According to PBEsol, LaAl in Pm-3m (on the lattice of YAl) has a density of electronic states g(E) within roughly 0.2 eV on either side of the Fermi level of 0.492 states/eV per atom and a mean magnitude of the group velocity on the Fermi surface of 4.148 10⁵ m/s.

At the TPSSh level, B8 MgTe ((0001) in-plane biaxial strain of +0.5%) shows a calculated energy gap of 1.5 eV. Measurements on unstrained MgTe (F-43m) find a band gap of 3.6 eV.

At the LDA level, Ti2GeAsTe2 in P-4m2 (on the lattice of Ti2SiAsTe2) (remark: without LO-TO splitting) shows a highest-frequency Γ mode without LO–TO splitting of 312 cm^-1.

According to PBEsol, Mn2Ge in P63/mmc (+4.5% shear strain between [0001] and [11-20]) has a magnetization M of 1.3 μB/atom.

According to r2SCAN, InAsO4 in I41/amd has a formation energy per atom of -1.6 eV per atom. When InAsO4 (phase not stated) is measured, the formation enthalpy is -233.8 kcal/mol (298 K).

At the LDA level, Si1 Te1 in No. 194 shows a density of electronic states g(E) within roughly 0.2 eV on either side of the Fermi level of 0.348 states/eV per atom, a mean magnitude of the group velocity on the Fermi surface of 7.504 10⁵ m/s and a ΔE relative to Cmc21 of 209.8 meV/atom.

At the r2SCAN+rVV10+SOC level, Ir7 Ni1 Ta4 in No. 12 ((001) in-plane biaxial strain of -2%) shows a density of electronic states g(E) within roughly 0.4 eV on either side of the Fermi level of 0.517 states/eV per atom, an E(ε) − E(0) of 21.66 meV/atom and a mean in-plane normal stress in the tension-positive convention of -12.13 GPa.

At the r2SCAN level, Mg2 Sc1 Y3 in No. 123 shows a density of electronic states g(E) within roughly 0.2 eV on either side of the Fermi level of 1.367 states/eV per atom.

At the MACE-MPA-0 (machine-learned potential) level, Au1 Y2 Zn1 in No. 123 shows a minimum optical phonon frequency ω_min at the Γ point (imaginary modes negative) of 65.98 cm^-1.

At the PBEsol level, Cl3 Cs2 K1 in No. 164 shows a calculated minimum vertical band gap of 4.893 eV.

At the GFN1-xTB (tight binding) level, 2H-WS2 in No. 194 (under 1.5 GPa pressure) shows a volume per atom of 17 A^3/atom. Experiment gives WS2 (P63/mmc) at ambient pressure a volume of 17.68 Å³/atom (diffraction).

According to HSE06, Ca3 Cu2 P4 Zn2 in No. 164 has a formation energy per atom of -0.9 eV per atom.

At the r2SCAN+D3(BJ) level, F1 I1 O2 in No. 9 (remark: doubtful: it relaxed to a cell whose proportions differ from the given one's by over 8%; without LO-TO splitting) shows a highest-frequency Γ mode without LO–TO splitting of 890 cm^-1.

At the r2SCAN+rVV10 level, Zr2SSe3 in P-3m1 shows a calculated minimum vertical band gap of 0.858 eV.

According to r2SCAN, Au2 Cu1 Fr1 Te2 in No. 12 has an average Te-site bond length (3 nearest neighbors) of 2.593 Å.

At the PET-OMAD-S (machine-learned potential) level, Cu1 Ga2 Pd4 Y1 in No. 123 shows an elastic stiffness coefficient c44 of 41.58 GPa, an isotropic Poisson ratio (VRH) of 0.430, a polycrystalline longitudinal elastic wave velocity vl of 4.099 km s⁻¹, a polycrystalline transverse sound velocity of 1.438 km s⁻¹ and a Debye temperature (elastic) of 195.8 K.

According to HSE06, Sr2LaNbO6 in C2/m has a calculated energy gap of 4.7 eV.

At the r2SCAN level, Be1 Cd4 Te5 in No. 82 shows an electron effective mass of 0.12 m0.

According to PET-OMAD-S (machine-learned potential), Bi1 Sc1 Zr1 in No. 139 has an arithmetic mean of the Voigt and Reuss shear moduli of 35.49 GPa, an aggregate Young's modulus Y (VRH) of 92.51 GPa, an elastic stiffness coefficient c11 of 108.7 GPa, an elastic stiffness coefficient c12 of 68.95 GPa, an elastic stiffness coefficient c13 of 49.70 GPa and an elastic stiffness coefficient c33 of 153.7 GPa.

According to HSE06, Zr3ZnIn2 in P4/mmm has a volume per atom of 21 A^3/atom.

At the HISS level, Ga1 O4 Sc1 Zn1 in No. 160 ((0001) in-plane biaxial strain of -0.75%) shows a calculated energy gap of 5.1 eV.

At the r2SCAN level, Ba3La3AlGa2Si3 in C2 shows an average Ba-site bond length (7 nearest neighbors) of 3.450 Å.

According to GFN1-xTB (tight binding), In4 N1 P3 in No. 160 ((0001) in-plane biaxial strain of +1%) has an E(ε) − E(0) of 1.655 meV/atom and a mean in-plane normal stress in the tension-positive convention of 1.140 GPa.

At the LDA level, B2 C1 Se1 in No. 122 shows an electron effective mass of 0.32 m0.